First-principles data

* In$_3$GaSbAs$_3$ (Pm, #6), (001) in-plane biaxial strain of -2.25%: WC energy difference ΔE with respect to the unstrained lattice 10.08 meV/atom, direction-averaged in-plane stress σ$_{ip}$ (positive for tension) -2.379 GPa
* Nb2O5 (I4/mmm): DFT (PBE) cell volume per atom 19.2 Å^3/atom [observed: Nb2O5 (C2/c): volume = 11.91 Å³/atom (diffraction)]
* Pt$_2$Al$_3$ (P$\bar{3}$m1, #164), (0001) in-plane biaxial strain of -0.8%: DFT (PBE) near-Fermi-level density of states (DOS, window half-width ≈ 0.2 eV) 0.170 states/eV per atom
* InAuS$_3$ (C2/c, #15): DFT (PBE) harmonic average of the effective mass of holes over crystal directions 1.917 m0
* BaLiAgGeSe$_4$ (I$\bar{4}$, #82), ε_[001] = +1%, uniaxial: optB88-vdW calculated bandgap 0.69 eV
* D022-TiGa$_3$ (I4/mmm, #139): DFT (PBE) calculated bandgap 0.00 eV [observed: band gap = 0 eV (tetragonal, a metal, no gap)]
* Pb$_2$ZrTiO$_6$ (P4/mmm, #123): DFT (PBEsol) formation enthalpy -2.41 eV per atom
* Au$_4$InSn (C2, #5), (001)-plane biaxial strain: +1.6%, cell clamped out of plane: PET-MAD-S 1.6 (machine-learned potential) (remark: doubtful) energy difference ΔE with respect to the unstrained lattice 7.634 meV/atom, direction-averaged in-plane stress σ$_{ip}$ (positive for tension) 3.432 GPa
* RbH$_8$AlN$_4$ (P4/n, #85): DFT (PBEsol) cell volume per atom 9.4 Å^3/atom [observed: volume = 10.55 Å³/atom (diffraction)]
* Sr$_2$AgO$_4$ (I4/mmm, #139), ε_[100] = +1%, uniaxial: DFT (PBE) c-axis length 12.44 Å, ρ$_{calc}$ 5.472 g/cm3, mean nearest-neighbor separation 2.157 Å, minimum first-shell distance around Sr 2.419 Å, longest center-to-vertex distance in the Sr coordination polyhedron 2.925 Å, mean transverse normal strain -0.171 %
* BaSrZr$_2$O$_6$ (P4/mmm, #123), (110)-plane biaxial strain: -2.4%, cell clamped out of plane: HSE06@PBE calculated smallest direct gap 5.343 eV
* MgB$_2$Ge$_2$ (Pnnm, #58): DFT (PBE) (remark: doubtful) near-Fermi-level density of states (DOS, window half-width ≈ 0.2 eV) 0.104 states/eV per atom
* AlB$_3$N$_4$ (Imm2, #44), 1.5 GPa: rev-vdW-DF2 electron effective mass 0.57 m0
* lithium titanium molybdenum oxide (Li2TiMoO6) (R3), -3% isotropic strain within the (11-20) plane: DFT (PBE) c-axis length 13.35 Å, ρ$_{calc}$ 4.231 g/cm3, mean nearest-neighbor separation 1.852 Å, minimum first-shell distance around Mo 1.793 Å, longest center-to-vertex distance in the Mo coordination polyhedron 1.832 Å, ε$_{zz}$ (z normal to the (11$\bar{2}$0) plane) 2.060 %
* Al$_4$N$_3$F$_3$ (C2, #5), (001) in-plane biaxial strain of -2%: DFT (PBE) cell volume per atom 9.7 Å^3/atom
* CoPdNi$_2$ (Pmm2, #25): DFT (PBEsol) minimum optical phonon frequency ω$_{min}$ at the Γ point (imaginary modes negative) 113.2 cm^-1